First-principles data

MoIr3 [P6_3/mmc, hexagonal] (-1.2% biaxial strain in the (11-20) plane) was studied in r²SCAN, where its density of states N(E) averaged over approximately E_F ± 0.2 eV equals 0.562 states/eV per atom, its strain energy equals 9.730 meV/atom and its average in-plane stress (σ_xx + σ_yy)/2 (tensile > 0) equals -9.286 GPa.
Within PET-OMat-S (machine-learned potential), In2HgTe2 [P21/m] is found to have a frequency of the lowest Γ-point optical mode (negative values denote imaginary frequencies) of 17.11 cm⁻¹.
Within MGGAC, Cd2Mg2STe3 [Amm2, orthorhombic] is found to have an effective mass of electrons of 0.24 m_0.
Within PBEsol, Al5PAs2Sb2 [Imm2, orthorhombic] (remark: doubtful) is found to have a static k value of 12.4.
In the lab, BeF2 (phase not stated) shows a refractive index of 1.33 (at 590 nm). Within HSE06+BSE, beryllium difluoride [I-42d, tetragonal] is found to have a binding energy of the lowest Q = 0 exciton of 2.412 eV, an energy of the first bright exciton of 8.757 eV and a BSE refractive index at 589 nm of 1.319.
Within HISS, TaMoAsP [Imm2] (on the lattice of TaNbAsP) is found to have a density of states N(E) averaged over approximately E_F ± 0.2 eV of 0.284 states/eV per atom and an average Fermi velocity of 5.919 10⁵ m/s.
Within LDA, Ba2SrAs2 [P-3m1, trigonal] (-0.75% biaxial strain in the (0001) plane) is found to have a cell volume per atom of 33.6 Å^3/atom.
Nb5Hf [C2/m] (-0.5% uniaxial strain along [100]) was studied in r²SCAN (remark: without LO-TO splitting), where its highest optical phonon frequency at Γ equals 193 cm⁻¹.
Within rVV10, iron diboride [P6/mmm, hexagonal] (remark: without LO-TO splitting) is found to have a highest optical phonon frequency at Γ of 798 cm⁻¹.
SrAuZn2Sn [I4mm, tetragonal] was studied in r²SCAN, where its frequency of the lowest Γ-point optical mode (negative values denote imaginary frequencies) equals 41.72 cm⁻¹.
AgCuGa2Te3S [Cm, monoclinic] (+3% biaxial strain in the (001) plane) was studied in HISS, where its cell volume per atom equals 26.9 Å^3/atom.
Mg4VO5 [I4/m, tetragonal] was studied in r²SCAN (remark: not the ground state), where its largest atomic spin magnetic moment equals 2.360 μB.
Within revTPSS, BaLaNi2Bi2 [P-3m1, trigonal] (remark: doubtful: it includes the strain energy of another functional's geometry) is found to have an enthalpy of formation of -0.51 eV atom⁻¹.
Sc2In2GaN5 [R-3m] was studied in HSE06, where its computed lowest direct band-gap energy E_dir equals 2.855 eV.
Within MACE-MPA-0 (machine-learned potential), Ba2Cd2As2O [I4/mmm, tetragonal] is found to have a frequency of the lowest Γ-point optical mode (negative values denote imaginary frequencies) of 17.77 cm⁻¹.
LaAu4In [F-43m, cubic] was studied in MACE-MPA-0 (machine-learned potential), where its K_0 equals 83 GPa.
Within N12, CuHf2As3 [P-4m2, tetragonal] is found to have a cell volume per atom of 17.0 Å^3/atom.
Ga4Se3S5 [P1, triclinic] (-2.4% biaxial strain in the (001) plane) was studied in r²SCAN, where its cell volume per atom equals 23.7 Å^3/atom.
Within HSE12s, LiLa2NbO6 [R3, rhombohedral] is found to have a computed E_g of 5.48 eV.
Within SevenNet-0+D3(BJ) (machine-learned potential), Cs2Cd2SSe2 [C2/m, monoclinic] is found to have a frequency of the lowest Γ-point optical mode (negative values denote imaginary frequencies) of 33.78 cm⁻¹.
Ga4PAsSb2 [Pmm2, orthorhombic] (-0.75% uniaxial strain along [010]) was studied in HSE06, where its longest As–neighbour distance in the first coordination sphere equals 2.508 angstrom and its mean transverse normal strain equals 0.162 %.
Within PET-OMat-S (machine-learned potential), MgMnPt4Au2N2 [I4/mmm, tetragonal] (on the lattice of MgMnNi4Au2N2) is found to have a frequency of the lowest Γ-point optical mode (negative values denote imaginary frequencies) of -29.49 cm⁻¹.
TiPd5Sb [P4/mmm] was studied in WC, where its cell volume per atom equals 16.6 Å^3/atom.
Cu2TeCl6 [R-3, rhombohedral] was studied in PET-MAD-S 1.6+D3(BJ) (machine-learned potential), where its cell volume per atom equals 23.7 Å^3/atom.
Within r²SCAN, MgPtPd2 [P4/mmm, tetragonal] is found to have a frequency of the lowest Γ-point optical mode (negative values denote imaginary frequencies) of 123.7 cm⁻¹.
Within r²SCAN, Mg2SeTe [I-42d, tetragonal] (+1.5% biaxial strain in the (100) plane, other dimensions held) is found to have a strain energy of 3.731 meV/atom and an average in-plane stress (σ_xx + σ_yy)/2 (tensile > 0) of 1.320 GPa.
As measured, PtB (P63/mmc) has a volume of 9.91 Å³/atom (diffraction). platinum monoboride [Cmcm, orthorhombic] was studied in HISS, where its cell volume per atom equals 10.5 Å^3/atom.
Within PBEsol, YCuAl [C2/m, monoclinic] (on the lattice of YCuZn) is found to have a λ of 0.459 and a mean free path of electrons at 300 K of 4.530 nm.
Ca4AlAs [P4/mmm, tetragonal] was studied in LDA, where its computed E_g equals 0.00 eV.
Within LDA, Heusler HfPd2Sn is found to have a frequency of the lowest Γ-point optical mode (negative values denote imaginary frequencies) of 92.00 cm⁻¹.
SnGe4Si7 [P3m1, trigonal] was studied in HSE06 (remark: doubtful: the gap is so narrow that the bands may be inverted), where its direction-averaged hole mass m_h (harmonic mean) equals 0.200 m_0.
Within MACE-MPA-0 (machine-learned potential), BaMnRhP2 [I-4m2, tetragonal] is found to have a frequency of the lowest Γ-point optical mode (negative values denote imaginary frequencies) of 79.21 cm⁻¹.